Simulation summary

crystal & space group & system & experiment & theory & remark & result \\
\hline
RhBi2 & P21/c & -3% biaxial strain in the (001) plane & - & r2SCAN & - & density of states within about 0.4 eV of the Fermi energy 0.316 states/eV per atom; strain energy 27.71 meV atom⁻¹; average in-plane stress (σ_xx + σ_yy)/2 (tensile > 0) -6.065 GPa \\
ZrHf7Si8 & Pmmm, orthorhombic & at 8 GPa & - & r2SCAN & - & density of states within about 0.4 eV of the Fermi energy 0.436 states/eV per atom \\
LiNiSSe & P3m1, trigonal & - & - & PBEsol & - & density of states within about 0.4 eV of the Fermi energy 0.591 states/eV per atom \\
MoCu5 & R-3c & +1.5% biaxial strain in the (0001) plane & - & PBEsol & - & density of states within about 0.4 eV of the Fermi energy 0.786 states/eV per atom; strain energy 6.321 meV atom⁻¹; average in-plane stress (σ_xx + σ_yy)/2 (tensile > 0) 4.894 GPa \\
Fe7Co4Ni3 & P4/mmm, tetragonal & at 16 GPa & - & r2SCAN+rVV10 & - & density of states within about 0.4 eV of the Fermi energy 0.776 states/eV per atom; degree of spin polarisation around E_F -67.56 %; maximum site-projected spin moment 2.960 μ_B \\
cubic antiperovskite Mn3ZnC & - & spins ferromagnetic & Mn3ZnC (Pm-3m): ordered moment 1.3 μB (powder, for Mn, 295 K, neutron diffraction) & TPSS & - & density of states within about 0.4 eV of the Fermi energy 0.686 states/eV per atom; degree of spin polarisation around E_F -35.98 %; maximum site-projected spin moment 2.423 μ_B \\
Zn3S4 & Fd-3m, cubic & on the lattice of Co3S4 & - & RPBE & - & density of states within about 0.4 eV of the Fermi energy 0.515 states/eV per atom \\
TaTi3Si8 & Pmm2, orthorhombic & - & - & PBEsol & - & density of states within about 0.4 eV of the Fermi energy 0.335 states/eV per atom \\
L10 CoPt & P4/mmm & no spin & - & r2SCAN & - & density of states within about 0.4 eV of the Fermi energy 2.064 states/eV per atom \\
Mn2AuIn & P4/mmm & +2% biaxial strain in the (110) plane & - & PBE & - & density of states within about 0.4 eV of the Fermi energy 0.595 states/eV per atom; maximum site-projected spin moment 3.724 μ_B; strain energy 6.881 meV atom⁻¹; average in-plane stress (σ_xx + σ_yy)/2 (tensile > 0) 3.125 GPa \\
tetragonal Nb5Ge3 & - & - & - & LAK & - & density of states within about 0.4 eV of the Fermi energy 0.385 states/eV per atom \\
TaWSe4 & P-3m1, trigonal & -0.8% uniaxial strain along [1-100] & - & PBE+D3(BJ) & - & density of states within about 0.4 eV of the Fermi energy 0.353 states/eV per atom; strain energy 0.718 meV atom⁻¹; longitudinal stress in uniaxial tension (+) or compression (−) -1.314 GPa \\
WNb3S7Se & P3m1, trigonal & at 6 GPa & - & rev-vdW-DF2 & doubtful & density of states within about 0.4 eV of the Fermi energy 0.531 states/eV per atom \\
Ni2Zn3Si & Fd-3m & at 9 GPa & - & RPBE & doubtful & density of states within about 0.4 eV of the Fermi energy 0.298 states/eV per atom \\
MnCoP & Pnma & -2.25% biaxial strain in the (001) plane & - & PBE & - & density of states within about 0.4 eV of the Fermi energy 0.511 states/eV per atom; degree of spin polarisation around E_F -17.63 %; maximum site-projected spin moment 2.626 μ_B; average in-plane stress (σ_xx + σ_yy)/2 (tensile > 0) -8.405 GPa \\
BaSr2Nb3O9 & P4/mmm, tetragonal & - & - & PBE & doubtful & density of states within about 0.4 eV of the Fermi energy 0.238 states/eV per atom \\
AuAg8In2Sb & Amm2, orthorhombic & +0.8% biaxial strain in the (001) plane & - & PBE & - & density of states within about 0.4 eV of the Fermi energy 0.312 states/eV per atom; strain energy 0.609 meV atom⁻¹; average in-plane stress (σ_xx + σ_yy)/2 (tensile > 0) 0.636 GPa \\
Mo5B6 & Cmmm, orthorhombic & -1.5% biaxial strain in the (001) plane & - & r2SCAN & - & density of states within about 0.4 eV of the Fermi energy 0.378 states/eV per atom \\
delta-molybdenum mononitride & P63mc, hexagonal & +3% uniaxial strain along [0001] & - & PBEsol & - & density of states within about 0.4 eV of the Fermi energy 0.445 states/eV per atom; strain energy 17.28 meV atom⁻¹; longitudinal stress in uniaxial tension (+) or compression (−) 18.28 GPa \\
NbWMo2S8 & Pmm2, orthorhombic & -1% uniaxial strain along [010] & - & r2SCAN & - & density of states within about 0.4 eV of the Fermi energy 0.228 states/eV per atom \\
Ti8CN3 & P2/m, monoclinic & - & - & PBEsol & - & density of states within about 0.4 eV of the Fermi energy 0.538 states/eV per atom \\
TaW2MoS8 & P3m1, trigonal & - & - & PBE+D3(BJ) & - & density of states within about 0.4 eV of the Fermi energy 0.174 states/eV per atom \\
Y2Sc3InAs6 & Cm, monoclinic & - & - & r2SCAN & - & density of states within about 0.4 eV of the Fermi energy 0.156 states/eV per atom \\
tetragonal PbVO3 & - & spins ferromagnetic & - & PBEsol & - & density of states within about 0.4 eV of the Fermi energy 0.383 states/eV per atom; degree of spin polarisation around E_F 94.41 %; maximum site-projected spin moment 0.682 μ_B \\
Mo2C & Pbcn & +1% biaxial strain in the (001) plane & - & PBE & - & density of states within about 0.4 eV of the Fermi energy 0.591 states/eV per atom; strain energy 3.763 meV atom⁻¹; average in-plane stress (σ_xx + σ_yy)/2 (tensile > 0) 5.004 GPa \\
Co3NiSi8 & Cmmm & +4.5% uniaxial strain along [100] & - & PBE & - & density of states within about 0.4 eV of the Fermi energy 0.290 states/eV per atom; strain energy 16.24 meV atom⁻¹; longitudinal stress in uniaxial tension (+) or compression (−) 9.152 GPa \\
FeTe & Cmcm & - & FeTe (P4/nmm): ordered moment 2 μB (for Fe, approximate value, slight excess Fe, neutron diffraction) & PBEsol & - & density of states within about 0.4 eV of the Fermi energy 1.166 states/eV per atom; maximum site-projected spin moment 0.667 μ_B \\
Hf5ZrCN5 & P3m1, trigonal & at 8 GPa & - & PBE & - & density of states within about 0.4 eV of the Fermi energy 0.278 states/eV per atom \\
WTiMo2Te8 & Cm, monoclinic & +1.5% biaxial strain in the (100) plane, other dimensions held & - & rev-vdW-DF2 & - & density of states within about 0.4 eV of the Fermi energy 0.429 states/eV per atom; average in-plane stress (σ_xx + σ_yy)/2 (tensile > 0) 1.977 GPa \\
Ge2InSb3Se8 & C222, orthorhombic & on the lattice of Ge2BiSb3Se8 & - & PBEsol & - & density of states within about 0.4 eV of the Fermi energy 0.294 states/eV per atom \\
Mg2HgZnO4 & I4mm, tetragonal & - & - & PBE & - & density of states within about 0.4 eV of the Fermi energy 0.066 states/eV per atom; configurational energy relative to the ordered P4mm structure containing 29% unlike pairs -2.516 meV atom⁻¹ \\
HfZr2GeSe8 & R3m, rhombohedral & at 4 GPa & - & PBEsol & - & density of states within about 0.4 eV of the Fermi energy 0.369 states/eV per atom \\